4H hexagonal elemental silver, +1% biaxial strain in the (0001) plane | r2SCAN meta-GGA | theoretical bandgap 0.00 eV [measured: unstrained Ag (Fm-3m): band gap 0 eV (a metal, no gap)]
GaBP2 [R3m] | r²SCAN+D3(BJ) | formation energy per atom -0.24 eV per atom
Rb2ZnH4 [I4/mmm] | HSE06 hybrid DFT | mass density 3.449 g/cm3 | average nearest-neighbor distance 2.152 Å | a-axis length 4.090 Å | lattice parameter c 13.84 Å | mean distance between the H site and its first-shell neighbors 1.959 Å
tungsten [P6/mmm] | GFN1-xTB (tight binding) | lowest optical-branch frequency at the BZ center (negative for an imaginary mode) -168.4 cm⁻¹
Rb₃CuI₂ [Immm], +1.5% biaxial strain in the (001) plane, other dimensions held | HSE06 hybrid DFT | theoretical lowest direct bandgap 2.726 eV | strain-induced change in total energy 1.365 meV/atom | mean in-plane stress (negative in compression) 0.278 GPa
CrNiSe2 [P-31m], on the lattice of TiCrSe2 | r2SCAN meta-GGA | magnetization M 1.30 μ_B/atom
Pb₂LaS₃ [P3̄m1] | DFT-LDA | V/N 25.5 Å^3/atom
Zn₂HgSe₂Te [Cm], +0.75% shear strain between [100] and [010] | HSE06 hybrid DFT | theoretical bandgap 0.31 eV
ordered Mg₀.₂₅Cd₀.₂₅Zn₀.₅S [P4̄2m], +1% biaxial strain in the (001) plane | DFT-LDA | strain-induced change in total energy 0.901 meV/atom | mean in-plane stress (negative in compression) 0.697 GPa
magnesium metasilicate [C2/m] | HSE06 hybrid DFT | theoretical lowest direct bandgap 6.892 eV [measured: MgSiO3 (enstatite, Pbca): band gap 8.8 eV (300 K, normal-incidence specular reflectance)]
YCoSi₂ [Cmcm], on the lattice of LaCoSi2 | HSE06 hybrid DFT | density of states within about 0.2 eV of the Fermi energy 0.352 states/eV per atom | spin polarisation near the Fermi level -18.03 % | largest local spin magnetic moment μ_spin 1.379 μ_B
Ag2Rh5 [I4/mmm] | PET-MAD-S 1.6 (machine-learned potential) (remark: without LO-TO splitting) | highest Γ-point phonon frequency 223 cm⁻¹
CsCd₂BO₃Cl₂ [R32] | r2SCAN meta-GGA | formation energy per atom -1.88 eV per atom
In3AlSbP3 [Pmm2] | r2SCAN meta-GGA | V/N 26.5 Å^3/atom
stannite-type CZTSe, -2.4% uniaxial strain along [110] | PET-OMAD-S (machine-learned potential) | V/N 22.4 Å^3/atom [measured: unstrained Cu2ZnSnSe4 (I-42m): volume 22.93 Å³/atom (diffraction)]
NbCoSi₂ [P4/nmm] | HSE12s | lowest optical-branch frequency at the BZ center (negative for an imaginary mode) 151.0 cm⁻¹
Sr₃Ca₃CoCu₂Al₃ [Cm], at 2 GPa | r2SCAN meta-GGA | lowest optical-branch frequency at the BZ center (negative for an imaginary mode) 68.57 cm⁻¹
ordered SrSe₀.₂₅Te₀.₇₅ [Cmmm] | DFT (PBEsol) (remark: without LO-TO splitting) | highest Γ-point phonon frequency 159 cm⁻¹
NbVC [P4/nmm] | r2SCAN meta-GGA (remark: doubtful) | ρph(300 K) along c 17.92 uOhm cm
PtCu₂Al₂ [Cm] | DFT (PBEsol) | bulk resistivity at room temperature 11.0 uOhm cm
Pb₂AlTaO₆ [Fm3̄m], at 6 GPa | GAM (remark: without LO-TO splitting) | highest Γ-point phonon frequency 803 cm⁻¹
Mg2CdZn2Se5 [R3m] | DFT (PBEsol) | Debye temperature ΘD from the average sound velocity 231.2 K
La₄Rh₄AgAu [C2/m] | DFT (PBEsol) | longitudinal sound velocity vl (polycrystalline) 3.335 km s⁻¹ | S-wave velocity of the polycrystalline material 1.403 km s⁻¹ | Debye temperature ΘD from the average sound velocity 167.2 K
Mg₂ScAg [P4mm] | DFT (PBEsol) | lowest optical-branch frequency at the BZ center (negative for an imaginary mode) 124.7 cm⁻¹ | ρph(300 K) in the ab plane 16.02 uOhm cm | ρph(300 K) along c 15.73 uOhm cm | e-ph coupling constant 0.267 | electronic mean free path at T = 300 K 8.924 nm